DFT results

* HfSiO4 in #109: DFT (PBEsol) atomic volume 10.1 Å³ per atom [experiment: HfSiO4 (I41/amd): volume 10.73 Å³/atom (diffraction)]
* zircon-type ScPO4, uniaxial strain ε = -1.5% along [110]: PET-MAD-S 1.6 (machine-learned potential) strain energy 0.800 meV per atom, σ (uniaxial, tension positive) -1.654 GPa
* TaNb3As2Bi2 in Pmm2: rSCAN (remark: doubtful: it includes the strain energy of another functional's geometry) heat of formation -0.16 eV/atom
* AlCuRuW in #47: DFT (PBE) computed E_gap 0.00 eV